Q: What does PBEsol give for Co4Fe2SiZn (P4/nmm) (superlattice period 2 + 2)?
A: The volume per atom is 11 Å^3/atom.

Task: estimate the r2SCAN+D3(BJ) result for As2O6U (C2/m).
Answer: volume per atom 14 Å^3/atom

Q: What does r2SCAN-L give for CsNiSe2Tl (Imm2) (remark: doubtful)?
A: The reciprocal of the direction-averaged inverse hole effective mass is 1.789 mₑ.

Q: What does TPSS give for AgGaS2 (P-4m2)?
A: The heat of formation is -0.4 eV per atom.
Experimentally, AgGaS2 (I-42d) has a formation enthalpy of -302.8 kJ/mol, or -0.7846 eV/atom (298 K, EMF).

Task: estimate the PBEsol result for AuCuLa2Pt2Zn4 (P2_1/m) (superlattice period 2 + 2).
Answer: heat of formation -0.6 eV per atom

Task: estimate the SOGGA result for Al (Cmcm).
Answer: volume per atom 17 Å^3/atom
As measured, Al (Fm-3m) has a volume of 16.41 Å³/atom (diffraction).

Task: estimate the HSE06 result for NiPdSi (P4/nmm).
Answer: volume per atom 12 Å^3/atom

Task: estimate the BEEF-vdW result for NbIrCo2 (Ama2).
Answer: total magnetic moment per atom 0.2 μB/atom

Q: What does HSE06 give for Ti2Ni3 (Cmcm)?
A: The volume per atom is 13 Å^3/atom.

Q: What does r2SCAN give for CaCu4Mg2Sr (P4/mmm) (superlattice period 1 + 1)?
A: The volume per atom is 20 Å^3/atom.

Task: estimate the SG4 result for CoIrTa (Pmma) (superlattice period 2 + 2).
Answer: near-Fermi-level density of states (DOS, window half-width ≈ 0.4 eV) 0.637 states/eV per atom

Q: What does PBEsol+DMFT give for Fe3N (P6_322)?
A: The max. long-lived d moment (PM state) is 1.252 μ_B, the max. d-shell μ_inst is 2.152 μ_B and the quasiparticle mass enhancement factor m*/mb is 2.869.